Simulation summary

formula	symmetry	case	theory	remark	result	experiment
BaSr2Ca3Mg6	C2/m	-	HSE06 hybrid DFT	-	electronic DOS in a window of about ±0.4 eV centered on the Fermi energy 0.743 states/eV per atom; maximum phonon frequency at Γ (simulation cell) 181.5 cm⁻¹; energy of mixing ΔE$_{mix}$ (reference states: BaCaMg$_2$ and SrCaMg$_2$, both in space group P4/mmm) 1.877 meV/atom	-
rhombohedral Ga$_3$BAs$_4$	R3m, rhombohedral	-	r²SCAN0	-	computed direct gap E$_g$,dir 1.565 eV	-
orthorhombic Ga$_3$AlSb$_4$	Pmm2, orthorhombic	-	PET-MAD-S 1.6 (machine-learned potential)	-	formation energy from the elements -0.24 eV atom⁻¹	-
CuAgCoBr4	I-4	-	HSE06 hybrid DFT	-	cell volume per atom 29.5 A^3/atom	-
orthorhombic Ag$_3$Sb	Pmmn, orthorhombic	-	HSE06 hybrid DFT	-	formation energy from the elements -0.02 eV atom⁻¹	formation enthalpy -0.5199 kJ/mol (powder)
triclinic AgAuN$_4$Te$_2$	P$\bar{1}$, triclinic	+1.5% uniaxial strain parallel to [010]	r²SCAN+D3(BJ)	doubtful: the cell isn't fully relaxed; without LO-TO splitting	maximum zone-center phonon frequency (no LO-TO splitting) 2395 cm⁻¹	-
VNbCN	P4/nmm	-	MACE-MPA-0 (machine-learned potential)	doubtful: it relaxed to a cell whose proportions differ from the given one's by over 8%	elastic stiffness coefficient c$_{44}$ 69.90 GPa; VRH Poisson's ratio 0.309; polycrystalline longitudinal elastic wave velocity v$_l$ 7.548 km/s; S-wave velocity of the polycrystalline material 3.971 km/s; θ$_D$^el 604.2 K	-
rhombohedral NaYSSe	R3m, rhombohedral	-	DFT (PBEsol)	-	electron band mass 0.51 m₀	-